First-principles data

silicon monosulfide (SiS) (space group Cmc2₁)
functional: rev-vdW-DF2
formation energy: -0.4 eV per atom

N₄ScZr₃ (space group R3̄m)
functional: r2SCAN
formation energy: -2.0 eV per atom

BiNbTi₂ (space group P4₂/mmc)
functional: r2SCAN
formation energy: -0.1 eV per atom

beta-lithium phosphate (space group Pmn2₁)
functional: r2SCAN+rVV10
formation energy: -2.6 eV per atom
experiment: formation enthalpy -2096 kJ/mol (powder, 298.15 K, evaluated thermochemical data)

TiNb4Se2S2 (space group C2/m)
functional: r2SCAN
formation energy: -1.0 eV per atom

PbSe2 (space group P63mc)
functional: HSE06+D3
formation energy: -0.1 eV per atom

Fe₉O₁₀ (space group P1̄)
functional: HSE06
formation energy: -1.6 eV per atom

HfSc (space group Pmma)
functional: r2SCAN
formation energy: 0.1 eV per atom

Cs₂Te₆Th₃ (space group C2/m)
functional: r2SCAN+rVV10
formation energy: -1.4 eV per atom

NaNbO₆Sr₃ (space group R3̄c)
functional: r2SCAN+rVV10
formation energy: -3.0 eV per atom

Bi₃La₅ (space group P6₃/mcm)
functional: r2SCAN+rVV10
formation energy: -1.0 eV per atom

Ga5As3Te3 (space group Pmm2)
functional: r2SCAN+rVV10
formation energy: -0.4 eV per atom

BCuHg₂S₄ (space group I4̄2m)
functional: r2SCAN+rVV10
formation energy: -0.3 eV per atom

AlCa₇O₂Tl₂ (space group Amm2)
functional: vdW-DF-cx
formation energy: -1.3 eV per atom

O₅TaV (space group P2₁2₁2₁)
functional: r2SCAN+rVV10
formation energy: -2.8 eV per atom

GeScZn₂ (space group P4/mmm)
functional: r2SCAN
formation energy: -0.4 eV per atom

germanium telluride (GeTe) (space group Pnma)
functional: r2SCAN+rVV10
formation energy: 0.0 eV per atom
experiment: GeTe (R3m): formation enthalpy -7.8 kcal/mol (298 K)

BaTi2O5 (space group C2)
functional: r2SCAN+rVV10
formation energy: -3.5 eV per atom

BeCaTe₂ (space group Fdd2)
functional: r2SCAN
formation energy: -1.0 eV per atom

LiO₈Pa₃ (space group Pm3̄m)
functional: HSE06
formation energy: -3.6 eV per atom

B2 LiMg (space group Pm-3m)
functional: r2SCAN+rVV10
formation energy: -0.1 eV per atom

nickel (Ni) (space group Fm3̄m)
functional: r2SCAN
formation energy: 0.0 eV per atom

Cu₄Ho₃Sn₄ (space group Immm)
functional: r2SCAN
formation energy: -0.6 eV per atom

CEr₂Sn (space group P6₃/mmc)
functional: r2SCAN
formation energy: -0.7 eV per atom